First-principles data

Task: estimate the LDA result for GeMnNa2S4 (No. 82) (remark: doubtful: it includes the strain energy of another functional's geometry).
Answer: ΔHf -0.74 eV/atom

Task: estimate the PBEsol result for magnesium sesquicarbide (Mg2C3) (No. 12).
Answer: mean atomic volume 10.8 Å3/atom

Q: What does PET-OMat-S (machine-learned potential) give for Ga5AlP4As2 (P3m1) (+2% uniaxial strain along [11-20])?
A: The lowest optical phonon frequency at Γ (imaginary shown as negative) is 39.94 1/cm.

Q: What does r2SCAN give for AlPd2 (No. 139)?
A: The crystallographic density Dx is 9.254 g cm⁻³, the mean nearest-neighbour distance is 2.562 angstrom, the lattice constant a is 2.944 angstrom, the c lattice constant is 9.933 angstrom and the Pd-site bond length averaged over the 14 nearest neighbours is 2.855 angstrom.
In experiments on AlPd2 (Pnma), the density is 9.339 g/cm³ (X-ray).

Task: estimate the PBEsol result for La2GeSi (Pmc21).
Answer: lowest optical phonon frequency at Γ (imaginary shown as negative) 72.57 1/cm, electron-phonon coupling parameter 0.498 and electron mean free path at 300 K 3.063 nm

Task: estimate the PBEsol result for TiNi3Cu2 (P4/mmm).
Answer: ΔHf -0.19 eV/atom

Task: estimate the PBEsol result for Cd2GaLiTe4 (No. 121).
Answer: elastic constant C13 29.54 GPa, elastic constant C33 45.58 GPa, elastic constant C44 19.31 GPa, Poisson's ratio (Voigt–Reuss–Hill average) 0.328, polycrystalline longitudinal sound velocity 3.137 km s⁻¹ and isotropic aggregate VS 1.589 km s⁻¹

Q: What does HSE06 give for Mg2CuSn (P4/mmm) (remark: doubtful: it relaxed to a cell whose proportions differ from the given one's by over 8%)?
A: The calculated energy band gap is 0.00 eV.

Q: What does MACE-MPA-0 (machine-learned potential) give for InAlSe2 (C2/c)?
A: The ΔHf is -0.69 eV/atom.

Q: What does MACE-MPA-0 (machine-learned potential) give for AlCuHfZn (No. 216)?
A: The B0 is 116 GPa.

Q: What does SG4 give for MoNTi (No. 129) (remark: without LO-TO splitting)?
A: The highest phonon wavenumber at q = 0 (without LO–TO splitting) is 636 1/cm.

Q: What does LDA give for CsH2I (Pmmn) (+0.8% biaxial strain in the (001) plane)?
A: The strain energy is 0.299 meV per atom and the average in-plane stress (σxx + σyy)/2 (tensile > 0) is 0.215 GPa.

Task: estimate the LDA result for vanadium disulfide (VS2) (No. 160) (-2.4% uniaxial strain along [1-100]).
Answer: near-Fermi-level density of states (DOS, window half-width ≈ 0.2 eV) 0.990 states/eV per atom, average electron speed at the Fermi level 2.007 10⁵ m/s and highest spin moment of any atom 0.000 μ_B

Task: estimate the PBEsol result for NaIrF6 (R-3) (-1.5% uniaxial strain along [1-100]).
Answer: magnetic moment per atom 0.25 Bohr magnetons per atom

Task: estimate the PBEsol result for Ni6Si4Zr (No. 187).
Answer: B0 206 GPa

Q: What does PBE0 give for wurtzite InSb (P63mc) (-0.75% uniaxial strain along [0001])?
A: The mean atomic volume is 34.7 Å3/atom.
As measured, unstrained InSb (F-43m) has a volume of 34.12 Å³/atom (diffraction).

Task: estimate the r2SCAN result for BaLiN (No. 62).
Answer: crystallographic density Dx 4.733 g cm⁻³, mean nearest-neighbour distance 2.279 angstrom and lattice constant a 10.12 angstrom

Q: What does PET-OMat-S+D3(BJ) (machine-learned potential) give for Ca2O3Sr (No. 164) (remark: without LO-TO splitting)?
A: The highest phonon wavenumber at q = 0 (without LO–TO splitting) is 494 1/cm.

Q: What does PBEsol give for Al3AsP2 (No. 31)?
A: The ΔHf is -0.52 eV/atom.

Q: What does PBEsol give for Cs2I4Se (No. 139) (+3% biaxial strain in the (001) plane, other dimensions held)?
A: The calculated energy band gap is 1.59 eV.

Task: estimate the HSE06 result for Al3N2As (P3m1).
Answer: near-Fermi-level density of states (DOS, window half-width ≈ 0.4 eV) 0.067 states/eV per atom

Q: What does PBEsol+U+D3(BJ)-ATM give for vanadyl arsenate (VAsO5) (No. 129)?
A: The mh* (harmonic average over directions) is 1.720 m_e, the Hill shear modulus is 38.07 GPa, the aggregate Young's modulus Y (VRH) is 95.27 GPa, the elastic constant C11 is 229.6 GPa and the elastic constant C12 is 72.37 GPa.

Q: What does N12 give for SbScSe3 (No. 11)?
A: The electron effective mass is 0.61 m_e.

Q: What does rev-vdW-DF2 give for AgTiZr (No. 107)?
A: The ΔHf is -0.08 eV/atom.

Q: What does PET-OMat-S (machine-learned potential) give for GaInN6Sc4 (No. 12)?
A: The B0 is 187 GPa.

Task: estimate the PET-OMAD-S (machine-learned potential) result for CuIr (No. 166).
Answer: mean atomic volume 12.9 Å3/atom

Task: estimate the r2SCAN result for Au2GeS3 (Cmc21).
Answer: ΔHf -0.24 eV/atom

Q: What does HSE06 give for CrRbS2 (No. 160) (-1% biaxial strain in the (10-10) plane) (remark: without LO-TO splitting)?
A: The highest phonon wavenumber at q = 0 (without LO–TO splitting) is 350 1/cm.

Q: What does PBEsol give for C2CdSiZr4 (No. 187)?
A: The B0 is 133 GPa.

Q: What does r2SCAN give for D022 titanium trialuminide?
A: The mean atomic volume is 15.6 Å3/atom.

Q: What does r2SCAN give for Ba2HgO2Br2 (C2/m)?
A: The lowest optical phonon frequency at Γ (imaginary shown as negative) is 61.83 1/cm, the average high-frequency dielectric constant is 3.623 and the mean long-wavelength refractive index is 1.903.

Q: What does rVV10 give for α-SnO (P4/nmm) (-2% uniaxial strain along [110]) (remark: without LO-TO splitting)?
A: The highest phonon wavenumber at q = 0 (without LO–TO splitting) is 462 1/cm.